First-principles data

With HISS, we obtain for HfVMo2N2 [Amm2] (fixed TiVMo2N2 cell) a computed band gap of 0.00 eV.
As measured, unstrained FeNbO4 (monoclinic, P2/c) has an optical gap of 2.04 eV (powder, diffuse reflectance). Calculations on monoclinic FeNbO4 [P2/c] (biaxial ε_∥ = -1%, (001) plane) with HSE06 yield a computed band gap of 3.13 eV.
Calculations on SbAlCl6 [C2/m] (+0.5% biaxial strain in the (010) plane) with r²SCAN50 yield a computed band gap of 7.11 eV.
Calculations on CaPt2GaPb [P4/nmm] with v2-sregTM yield a computed band gap of 0.00 eV.
In the lab, Zn2TaN3 (alloy, P63mc) shows a band gap of 2.4 eV (film, UV-Vis absorption). Calculations on Zn2TaN3 [C2/m] with r2SCAN yield a computed band gap of 1.38 eV.
With HSE06, we obtain for Sc3Au2In [P4/mmm] a computed band gap of 0.00 eV.
Calculations on Mg3Cd2HgSe6 [P3m1] with HSE06 yield a computed band gap of 1.61 eV.
With HSE06, we obtain for Nb2Co3Zn2 [R-3m] (no spin) a computed band gap of 0.00 eV.
With r2SCAN, we obtain for NaNbS2 [P-6m2] (-2% biaxial strain in the (0001) plane) a computed band gap of 0.74 eV.
Experiment gives CuGaS2 (I-42d) a band gap of 2.43 eV. Calculations on CuAu-ordered CuGaS2 [P-4m2] with GW (G₀W₀@HSE06) yield a computed band gap of 1.75 eV.
Calculations on Ni2GeO4 [Fd-3m] (at 5 GPa) with HSE06 yield a computed band gap of 4.00 eV.
As measured, Si0.5Ge0.5 (alloy, amorphous) has an optical gap of 1.43 eV (film, hydrogenated a-Si,Ge:H, about 50 at.% Ge, magnetron sputtered, Tauc plot). With HSE06, we obtain for ordered Si0.5Ge0.5 [R3m] a computed band gap of 1.06 eV.
Calculations on Sn9Si2C [P3m1] (uniaxially strained by -2.4% along [1-100]) with optB86b-vdW yield a computed band gap of 0.00 eV.
Calculations on ZrV2Te4 [C2/m] (fixed TiV2Te4 cell) with PBEsol+DMFT yield a computed band gap of 0.00 eV.
Calculations on ordered Fr2MgSe1.5S0.5 [Cm] with MS2 yield a computed band gap of 2.42 eV.
With SCAN+rVV10, we obtain for AgCuCl6 [R-3] (at 3 GPa) a computed band gap of 0.00 eV.
With rVV10, we obtain for Sn4H8N2S2 [C2/c] (-2% biaxial strain in the (001) plane) a computed band gap of 0.95 eV.
With DD-r²SCANH, we obtain for FeN3O3Br [P6_3mc] (at 3 GPa) a computed band gap of 3.46 eV.
Calculations on Pb2Cd2SnSe5 [P-1] (P-1 order with 60% unlike pairs) with HSE06 yield a computed band gap of 0.54 eV.
Calculations on CuMgAlSe3 [Cm] with HSE06 yield a computed band gap of 1.90 eV.
With HSE06, we obtain for SrTlO6Cl [P312] (remark: doubtful: two programs disagree under PBEsol) a computed band gap of 2.70 eV.
With r2SCAN, we obtain for MoFe2Pt3 [P4/mmm] (-0.8% biaxial strain in the (001) plane) a computed band gap of 0.00 eV.
Calculations on ZnPbGe4N2 [P-6m2] with HSE06 yield a computed band gap of 0.00 eV.
With PBEsol, we obtain for SrAu4In2 [I4/mmm] a computed band gap of 0.00 eV.
Calculations on NbPt3 [Pm-3m] with HSE06 yield a computed band gap of 0.00 eV.
With HSEsol+SOC, we obtain for Nb2NiBi [P21/m] (+0.5% biaxial strain in the (010) plane) a computed band gap of 0.00 eV.
With HSEsol, we obtain for Al2PAs [P3m1] a computed band gap of 2.26 eV.
With WC, we obtain for BaMoPO6 [P312] a computed band gap of 0.17 eV.
With HSE06, we obtain for InSc2CSn [P4/mmm] (fixed AgSc2CSn cell) a computed band gap of 0.00 eV.
With DD-r²SCANH, we obtain for ScCa2TaO6 [Fm-3m] (fixed ScPb2TaO6 cell) a computed band gap of 5.43 eV.
With GW (G₀W₀@PBE), we obtain for Si3As4 [P-43m] a computed band gap of 0.78 eV.
With GW (G₀W₀@PBEsol), we obtain for SrPbTe2 [P4/mmm] (on the lattice of CaPbTe2) a computed band gap of 1.44 eV.